DFT (PBEsol) gives MgGeO3 in C2/m (+2% biaxial strain in the (001) plane) a calculated band gap of 2.61 eV. When unstrained MgGeO3 (Pbca) is measured, the optical gap is 5.68 eV (polycrystal, 295 K, diffuse reflectance).
PBE+D3(BJ) gives trigonal HgZnSbI in #156 (same cell size and shape as HgZnAsI) a calculated band gap of 0.00 eV.
HSE06@PBE predicts that orthorhombic zirconium germanate in #65 has a calculated band gap of 3.23 eV.
DFT (PBE) gives tetragonal TaTiC2 in #123 a calculated band gap of 0.00 eV.
rev-vdW-DF2 predicts that RuAsSb in Pmn21 (remark: doubtful: the gap is so narrow that the bands may be crossed or inverted) has a calculated band gap of 0.04 eV.
DFT (PBEsol) gives tetragonal CaPbZr2O6 in #99 a calculated band gap of 2.87 eV.
DFT (PBEsol) predicts that rhombohedral ZrNb4C2N3 in #166 has a calculated band gap of 0.00 eV.
hybrid DFT (HSE06) gives In4PAsSb2 in P3m1 (-0.75% biaxial strain in the (0001) plane) a calculated band gap of 0.00 eV.
HSE06@PBE predicts that trigonal Mg2CdZnO4 in #156 (ordered P3m1 structure with 30% unlike-atom pairs) has a calculated band gap of 2.16 eV.
hybrid DFT (HSE06) predicts that tetragonal Sr2ScNbO6 in #123 has a calculated band gap of 2.05 eV.
GW (G₀W₀@PBE) gives rhombohedral KYS2 in #166 (biaxial ε∥ = +3%, (0001) plane) a calculated band gap of 4.03 eV. Measurements on KYS2 (R-3m) find a band gap of 4.01 eV (doped, band edge in photoluminescence excitation).
HSE06@PBE predicts that rhombohedral InGaAl2O6 in #146 (at 2 gigapascals) has a calculated band gap of 4.73 eV.
DFT (LDA) predicts that cubic Ge2Si in #225 (same cell size and shape as Pt2Si) has a calculated band gap of 0.00 eV.
PBE+D3(BJ) gives tetragonal Hg2In in #139 a calculated band gap of 0.00 eV.
DFT (PBEsol) gives tetragonal zirconia in #137 (at 3 gigapascals) a calculated band gap of 3.99 eV. Experimentally, ZrO2 (tetragonal, P42/nmc) at ambient pressure has a band gap of 5.8 eV.
PBE0@PBE predicts that CaAl2Si2-type BaCd2As2 (remark: doubtful: differences from other cells or methods may come from unequal k-meshes, smearings or other settings) has a calculated band gap of 1.27 eV. Experiment gives BaCd2As2 (P-3m1) a band gap of 0.73 eV (powder, photoluminescence).